Calculated properties

Experimentally, MoSe2 (P63/mmc) has a smallest direct gap of 1.55 eV (single crystal, 300 K, A exciton transition energy, exciton binding not added, piezoreflectance). HSE06 gives 2H-MoSe2 (P63/mmc) a calculated least direct gap of 1.96 eV. Measurements on MgTe2O5 (Pbcn) find a volume of 14.44 Å³/atom (295 K, diffraction). HSE06+D3 gives orthorhombic MgTe2O5 (Pbcn, orthorhombic) a volume of 14.0 Å³ per atom. r2SCANh gives Rb2In2(Te4O10)(TeO3)2 (P-1) a lattice constant a of 5.789 Å, a lattice constant b of 7.645 Å, a lattice constant c of 11.195 Å, a cell angle α of 79.26 degrees, a cell angle β of 89.45 degrees and a cell angle γ of 71.32 degrees. When Ba2HgS5 (Pnma) is measured, the volume is 27.67 Å³/atom (293 K, diffraction). vdW-DF-cx gives Ba2HgS5 (Pnma) a volume of 26.7 Å³ per atom. In the lab, YFeO3 (Pnma) shows a size of the birefringence of 0.034 (single crystal, n_a - n_b, light along c, wavelengths 1100-1800 nm; later compensator data somewhat smaller, polarization rotation spectrum). PBE0 predicts that orthorhombic YFeO3 (Pnma) (remark: of the electrons alone, at long wavelengths) has a refractive index of 2.22 and a birefringence of 0.0496. Experimentally, TiRh3 (Pm-3m) has a Debye temperature of 526 K (calorimetric). revTPSS gives L12 TiRh3 a longitudinal speed of sound of 6.53 km/s, a transverse speed of sound of 3.70 km/s and a Debye temperature of 507 K. B3LYP predicts that BiCdO2Cl (P21/m) (remark: it relaxed far from the starting structure) has a calculated least direct gap of 4.41 eV. PBE0 gives trigonal CaMg2Bi2 (P-3m1, trigonal) a calculated band gap of 1.58 eV. When InBr (Cmcm) is measured, the static permittivity is 34.7. r2SCAN+rVV10 predicts that orthorhombic indium(I) bromide (InBr) (Cmcm, orthorhombic) has a static dielectric constant of 46.3. LDA predicts that orthorhombic cerium tritelluride (CeTe3) (Cmcm, orthorhombic) has a longitudinal speed of sound of 3.28 km/s, a transverse speed of sound of 1.84 km/s and a Debye temperature of 191 K. Experiment gives KMnF3 (Pm-3m) a volume of 14.70 Å³/atom (298 K, diffraction). revPBE+D3 gives cubic perovskite potassium manganese fluoride a volume of 15.5 Å³ per atom. As measured, AgF (Fm-3m) has a zone-centre TO phonon of 5.1 THz (NaCl structure). vdW-DF-cx predicts that rocksalt silver fluoride (remark: without LO-TO splitting) has a highest zone-center phonon frequency of 191 cm⁻¹. Measurements on S (R-3) find a volume of 23.56 Å³/atom (183 K, diffraction). r2SCAN predicts that cyclohexasulfur (sulfur) has a volume of 25.4 Å³ per atom. When LiI (Fm-3m) is measured, the electronic permittivity is 3.8 (tabulated). HSE06+D3 predicts that cubic lithium iodide (LiI) (Fm-3m, cubic) has an electronic permittivity of 4.13. Experimentally, BiOBr (P4/nmm) has a = 3.915, c = 8.076 Å (tetragonal). vdW-DF3-opt2 predicts that tetragonal bismuth oxybromide (P4/nmm, tetragonal) has a lattice constant a of 3.941 Å and a lattice constant c of 8.127 Å. Experiment gives Cu4O3 (paramelaconite, I41/amd) a smallest direct gap of 1.37 eV (film, 300 K, UV-Vis-NIR transmission and reflectance). LC-ωPBE gives Cu4O3 (I41/amd) (on the r2SCAN structure) a calculated least direct gap of 7.64 eV. Measurements on CsAuCl3 (I4/mmm) find a volume of 30.49 Å³/atom (diffraction). r2SCAN gives tetragonal CsAuCl3 perovskite a volume of 30.5 Å³ per atom. Experiment gives PbO2 (P42/mnm) a = 4.93, c = 3.37 Å (rutile). rev-vdW-DF2 predicts that plattnerite (lead dioxide) has a lattice constant a of 5.034 Å and a lattice constant c of 3.448 Å. optB88-vdW gives Na2B8O13 (P21/c) a lattice constant a of 8.352 Å, a lattice constant b of 17.789 Å, a lattice constant c of 6.507 Å and a cell angle β of 97.95 degrees. In the lab, NbIr (P4/mmm) shows a volume of 15.66 Å³/atom (diffraction). r2SCAN0 predicts that tetragonal NbIr (P4/mmm, tetragonal) has a volume of 15.6 Å³ per atom. Experiment gives Mg2Ge (Fm-3m) a shear modulus of 46.8 GPa (Voigt average from measured stiffnesses), a C11 of 117.9 GPa and a C12 of 23 GPa (sound velocities). PBE0 predicts that antifluorite Mg2Ge (Fm-3m) has an isotropic shear modulus of 48.2 GPa, an isotropic Young's modulus of 112 GPa, an isotropic Poisson's ratio of 0.161, an elastic constant C11 of 121 GPa, an elastic constant C12 of 22.0 GPa and an elastic constant C13 of 22.0 GPa. optB86b-vdW predicts that monoclinic NbS2Cl2 (C2/m, monoclinic) has a formation energy of -1.20 eV per atom. When AlTi4N3 (P63/mmc) is measured, the shear modulus is 127 GPa (polycrystal, 295 K, ultrasonic pulse-echo), the Young's modulus is 310 GPa (polycrystal, less than 1 vol% TiN) and the Poisson's ratio is 0.22 (polycrystal, 295 K, ultrasonic pulse-echo). PBE0 predicts that AlTi4N3 MAX phase has an isotropic shear modulus of 164 GPa, an isotropic Young's modulus of 396 GPa, an isotropic Poisson's ratio of 0.208, an elastic constant C11 of 448 GPa, an elastic constant C12 of 128 GPa and an elastic constant C13 of 119 GPa. revPBE predicts that orthorhombic YAu3 (Pmmn, orthorhombic) has a volume of 20.7 Å³ per atom.